PBEsol run on TaW2Ru [C2/m] finished: volume per atom = 16 A^3/atom
r²SCAN+rVV10 run on K5AuI2Br2 [Cm] finished: volume per atom = 38 A^3/atom
PET-MAD-S 1.6 (machine-learned potential) run on ordered Cs0.5Rb0.5AuF4 [Imm2] finished: volume per atom = 18 A^3/atom
HSE06 run on Bi2Se3 [P21/m], -4.5% biaxial strain in the (100) plane finished: volume per atom = 32 A^3/atom; vs expt.: unstrained Bi2Se3 (R-3m): volume = 28.38 Å³/atom (diffraction)
PBEsol run on HfIrCuAl [F-43m] finished: volume per atom = 15 A^3/atom
SevenNet-0 (machine-learned potential) run on Sr2MnO3 [Immm], +1% uniaxial strain along [010] finished: volume per atom = 16 A^3/atom
r2SCAN run on B3N2P [Imm2], -0.5% biaxial strain in the (100) plane finished: volume per atom = 8 A^3/atom
GFN1-xTB (tight binding) run on GeSi3 [Cmcm] finished: volume per atom = 23 A^3/atom
HSE06 run on Ti [Pm-3n] finished: volume per atom = 18 A^3/atom; vs expt.: Ti (P63/mmc): volume = 17.66 Å³/atom (diffraction)
r2SCAN run on HfV3B8 [P6/mmm] finished: volume per atom = 8 A^3/atom
LDA run on ordered CdSnS1.5Te0.5 [Amm2] finished: volume per atom = 23 A^3/atom
LDA run on Na2CdF6 [Fm-3m] finished: volume per atom = 12 A^3/atom
r²SCAN+rVV10 run on BaMgOPo [P63mc] finished: volume per atom = 28 A^3/atom
LAK run on MgO [Fm-3m], -1% uniaxial strain along [001] finished: volume per atom = 9 A^3/atom; vs expt.: unstrained MgO (Fm-3m): volume = 9.34 Å³/atom (diffraction)
PET-OMat-S (machine-learned potential) run on Mg2GeO4 [Fd-3m], at 6 GPa finished: volume per atom = 10 A^3/atom; vs expt.: Mg2GeO4 (Fd-3m) at ambient pressure: volume = 10.01 Å³/atom (diffraction)
LDA run on Pt5Au [P4/mmm], at 5 GPa finished: volume per atom = 15 A^3/atom
PBEsol run on SiSn [P-6m2], +1% biaxial strain in the (0001) plane finished: volume per atom = 27 A^3/atom
SevenNet-0 (machine-learned potential) run on Sr2AuCoSi2 [P-4m2] (remark: not the ground state; doubtful: it relaxed to a cell whose proportions differ from the given one's by over 8%) finished: volume per atom = 23 A^3/atom
r2SCAN run on ZnGePAs [I212121] finished: volume per atom = 21 A^3/atom
PBEsol run on Rh7Ga [Fm-3m], +0.8% uniaxial strain along [001] finished: volume per atom = 14 A^3/atom
r²SCAN+D3(BJ) run on K3AuO2 [Ibam] finished: volume per atom = 20 A^3/atom
PET-OMat-S (machine-learned potential) run on CGe13 [I-4m2] finished: volume per atom = 22 A^3/atom
PBEsol run on Ti2HfN3 [Immm] finished: volume per atom = 10 A^3/atom
LDA run on In2PdNi [P4/mmm] finished: volume per atom = 16 A^3/atom